Simulation summary

[r2SCAN+rVV10] orthorhombic Na5NbS4Cl2 [Amm2]: d_NN(Nb–S) = 2.28 Å, d_NN(Na–Cl) = 2.62 Å
[DFT-r2SCAN] ScCrAl5 [P4/mmm]: largest local spin moment inside an integration sphere = 2.77 Bohr magnetons
[DFT-r2SCAN] tetragonal SrZn2InGe [I4mm]: d_NN(Zn–Ge) = 2.61 Å, d_NN(Zn–In) = 2.70 Å, d_NN(Sr–Ge) = 3.36 Å
[r2SCAN+rVV10] monoclinic Tl2OsBr4F2 [C2/m]: theoretical minimum direct band gap = 1.05 eV, theoretical band gap including spin-orbit coupling = 0.87 eV
[DFT-r2SCAN] Sr2Ni2Rh [Immm]: elastic stiffness constant C11 = 153 GPa, elastic stiffness constant C12 = 64.1 GPa, elastic stiffness constant C13 = 29.9 GPa, elastic stiffness constant C22 = 84.6 GPa, elastic stiffness constant C23 = 33.9 GPa, elastic stiffness constant C33 = 99.7 GPa
[r2SCAN+U] monoclinic Mn2NbV3O12 [C2/m]: E_f = -2.45 eV atom⁻¹
[DFT-r2SCAN] triclinic CsCO2N4 [P-1]: electron effective mass at 3° from the c axis = 26 m_e
[DFT-r2SCAN] cubic Mg3Rh3Si8 [F-43m]: number of electrons in occupied 4d states per Rh atom = 8.5, E_F-referenced center of mass of the occupied Rh 4d partial DOS = -3.40 eV, number of electrons in occupied 3p states per Si atom = 2.9, E_F-referenced center of mass of the occupied Si 3p partial DOS = -3.85 eV
[DFT-r2SCAN] tetragonal WMnAl2 [P4mm]: ε_1 at 633 nm = 22, imaginary dielectric function ε_2(633 nm) = 25
[DFT-r2SCAN] monoclinic Rh5Ir [C2/m]: number of electrons in occupied 4d states per Rh atom = 8.1, E_F-referenced center of mass of the occupied Rh 4d partial DOS = -3.21 eV, number of electrons in occupied 5d states per Ir atom = 7.8, E_F-referenced center of mass of the occupied Ir 5d partial DOS = -3.69 eV
[DFT-r2SCAN] monoclinic NaCeO(AsO4) [C2/c]: r²SCAN energy gap without spin-orbit interaction = 2.34 eV
[DFT-r2SCAN] ZrTiO4 [P1]: pressure coefficient of the band gap dE_g/dP = 4.8 meV/GPa, theoretical dE_g/d ln V = -0.88 eV, theoretical direct-gap volume deformation potential a_V = -0.79 eV, bulk modulus B = 185 GPa [experimental value: ZrTiO4 (columbite-type (alpha-PbO2), disordered cations, Pbcn): bulk modulus = 144 GPa (ceramic, 300 K, high-pressure x-ray diffraction)]